| crystal | space group | system | theory | remark | result | experiment |
|---|---|---|---|---|---|---|
| Ga3AlN3P | Cm, #8 | substitutional Zn on the Ga site (site 3 of 3), Zn doping level: 5.56% | r²SCAN | - | unit-cell parameter a 12.41 Å; lattice constant b 3.277 Å; unit-cell parameter c 5.802 Å; average distance from the dopant site to its 4 nearest neighbors 2.117 Å; relative change in volume per atom -0.513 % | - |
| intermetallic Nb3V3Ga2 | R32, #155 | - | PBEsol | doubtful: it includes the strain energy of another functional's geometry | enthalpy of formation -0.16 eV per atom | - |
| vanadium titanium oxide VTiO4 | Cmmm, #65 | (100)-oriented surface, d_slab = 13.0 Å | PBE | - | work function 5.68 eV | - |
| tetragonal BiOBr | - | 2D form, 3L | LDA (VWN) | - | theoretical Eg 2.11 eV | bulk BiOBr (tetragonal layered BiOBr, P4/nmm): band gap 2.79 eV (powder, UV-visible diffuse reflectance) |